TlTaS3 (space group Pnma, orthorhombic) was studied in r²SCAN+rVV10, where its bulk elastic modulus equals 25 GPa.
Within r²SCAN+rVV10, KNaCu2O4 (space group Cmcm) is found to have a bulk elastic modulus of 64 GPa.
Within r2SCAN meta-GGA, TaTc2Si (space group Fm-3m) is found to have a bulk elastic modulus of 274 GPa.
Bi13O12Cl15 (space group P-1, triclinic) (NM calculation) was studied in r²SCAN+rVV10, where its bulk elastic modulus equals 33 GPa.
TiTaGaC (space group R3m) was studied in r2SCAN meta-GGA, where its bulk elastic modulus equals 177 GPa.
NaPbLuO4 (space group Pmc21, orthorhombic) was studied in r2SCAN meta-GGA, where its bulk elastic modulus equals 108 GPa.
Within r²SCAN+rVV10, BaFe4S5 (space group Imma, orthorhombic) is found to have a bulk elastic modulus of 36 GPa.
Ni2ZnAl2 (space group P-3m1, trigonal) was studied in r2SCAN meta-GGA, where its bulk elastic modulus equals 141 GPa.
Within r2SCAN meta-GGA, Gd2PdPt3Ge4 (space group P-4m2) is found to have a bulk elastic modulus of 140 GPa.
Within r2SCAN meta-GGA, WIr2B3 (space group R32, rhombohedral) is found to have a bulk elastic modulus of 329 GPa.
RbMn2AlO6 (space group P2/m, monoclinic) was studied in r²SCAN+rVV10, where its bulk elastic modulus equals 76 GPa.
MgB4 (space group Pnma) was studied in DFT (PBE), where its bulk elastic modulus equals 159 GPa.
Within r²SCAN+rVV10, Ba2HgBi6 (space group Fm-3m) is found to have a bulk elastic modulus of 43 GPa.
ScRe (space group P4/nmm, tetragonal) (NM calculation) was studied in r2SCAN meta-GGA, where its bulk elastic modulus equals 109 GPa.
WP (space group P-6m2, hexagonal) (NM calculation) was studied in r2SCAN meta-GGA, where its bulk elastic modulus equals 255 GPa.
Within r2SCAN meta-GGA, SiN2 (space group Pa-3, cubic) is found to have a bulk elastic modulus of 352 GPa. In experiments on it, the bulk modulus is 354 GPa.
TbAuIn (space group P63mc) was studied in r2SCAN meta-GGA, where its bulk elastic modulus equals 81 GPa.
Within r2SCAN meta-GGA, GdHfN2 (space group R-3m, rhombohedral) is found to have a bulk elastic modulus of 218 GPa.
ZrCo2Zn (space group Fm-3m, cubic) was studied in r2SCAN meta-GGA, where its bulk elastic modulus equals 131 GPa.
Within DFT (PBE), Sm3Zn11 (space group Immm, orthorhombic) is found to have a bulk elastic modulus of 72 GPa.
Within r²SCAN+rVV10, CsPdF5 (space group P-1, triclinic) (NM calculation) is found to have a bulk elastic modulus of 25 GPa.
Within r2SCAN meta-GGA, ScAlSi (space group Cmcm, orthorhombic) is found to have a bulk elastic modulus of 104 GPa.
Cr2O(PO4) (space group I41/amd, tetragonal) was studied in DFT (PBE), where its bulk elastic modulus equals 156 GPa.
Within r²SCAN+U, CoOF (space group Pnma, orthorhombic) (NM calculation) is found to have a bulk elastic modulus of 136 GPa.
K2PtS2 (space group Immm) was studied in r²SCAN+rVV10, where its bulk elastic modulus equals 43 GPa.
LaOs2B2 (space group Fddd, orthorhombic) was studied in r2SCAN meta-GGA, where its bulk elastic modulus equals 198 GPa.
Within DFT (PBE), Ti7In2B10 (space group P-6m2) is found to have a bulk elastic modulus of 183 GPa.
LiMgVO4 (space group Cmcm, orthorhombic) was studied in r2SCAN meta-GGA, where its bulk elastic modulus equals 105 GPa.
Within r2SCAN meta-GGA, Ba4MgO5 (space group P4/nmm, tetragonal) is found to have a bulk elastic modulus of 83 GPa.
dhcp Nd was studied in r2SCAN meta-GGA, where its bulk elastic modulus equals 33 GPa. When it is measured, the bulk modulus is 32.7 GPa.
TiBe4Al (space group F-43m) was studied in r2SCAN meta-GGA, where its bulk elastic modulus equals 122 GPa.
LuIr2Ga (space group Cmcm, orthorhombic) was studied in r2SCAN meta-GGA, where its bulk elastic modulus equals 165 GPa.